Within MACE-MPA-0 (machine-learned potential), orthorhombic TiBaO3 is found to have a volume of 13 Å³/atom. In experiments on it, the volume is 12.87 Å³/atom (diffraction). Au (at 2 GPa) was studied in PW91, where its electronic density of states near the Fermi level (within about 0.2 eV) equals 0.278 states/eV per atom, its Fermi velocity averaged over the Fermi surface equals 13.57 10⁵ m/s, its intraband plasma frequency ωp (isotropic average) equals 9.040 eV and its (ρλ)_avg over directions equals 8.283 10⁻¹⁶ Ω m². When Au (Fm-3m) at ambient pressure is measured, the plasma energy is 9 eV (Drude, interband term separate). Within HSE, a 2D form of GeSe (+1.5% biaxial strain in its plane) is found to have an E_vac − E_CBM of 3.3 eV. Within GGA-PBE, Ta3VO10 in Pmm2 is found to have a D_calc of 7.196 g cm⁻³, an avg. NN distance rNN of 1.892 Å, an a-axis lattice constant of 3.789 Å, a unit-cell edge length b of 7.411 Å, a c lattice constant of 6.194 Å and a mean bond length between the V site and its 5 nearest neighbours of 1.884 Å. Within DFT-LDA, NbFeBa2O6 in P4/mmm is found to have an electronic density of states near the Fermi level (within about 0.2 eV) of 0.256 states/eV per atom, a spin polarisation near the Fermi level of -42.59 % and a largest local spin magnetic moment μ_spin of 3.092 Bohr magnetons. Sn2InAuLi4 in R-3m was studied in GGA-PBEsol, where its volume equals 17 Å³/atom. PtRuBe2 in P4/mmm (+2.4% shear strain between [100] and [001]) was studied in GGA-PBE, where its electronic density of states near the Fermi level (within about 0.2 eV) equals 0.622 states/eV per atom, its Fermi velocity averaged over the Fermi surface equals 4.763 10⁵ m/s, its strain energy equals 1.989 meV atom⁻¹ and its shear stress τ equals 2.407 GPa. Within r²SCAN, Al2LaKGe2 in Pmm2 (remark: doubtful: it includes the strain energy of another functional's geometry) is found to have a formation energy from the elements of -0.4 eV atom⁻¹. Within DFT-LDA, WS2 in R3m is found to have an E − E_2H of 1.50 meV atom⁻¹. Within GGA-PBEsol, a sheet of InSbTe3 (-1.5% biaxial strain in its plane) is found to have a strain energy of 3.786 meV atom⁻¹ and an average in-plane stress (tensile positive) of -1.202 N/m. Al4N3P in Amm2 was studied in PET-OMat-S (machine-learned potential), where its compression modulus equals 140 GPa. cubic SrZrO3 in Pm-3m was studied in GW (G0W0 from PBE), where its theoretical VBM–CBM gap equals 5.0 eV. Al2InN3 in Cmc2_1 (+2% biaxial strain in the (001) plane) was studied in r²SCAN, where its theoretical VBM–CBM gap equals 2.5 eV. Ca2MnVO5 in Ima2 was studied in PBE+U, where its volume equals 13 Å³/atom. Within SevenNet-0 (machine-learned potential), Sc2LaSbO6 in R32 is found to have a volume of 13 Å³/atom. TiSnPb2O6 in P4/mmm was studied in LAK (remark: doubtful: it includes the strain energy of another functional's geometry), where its formation energy from the elements equals -2.2 eV atom⁻¹.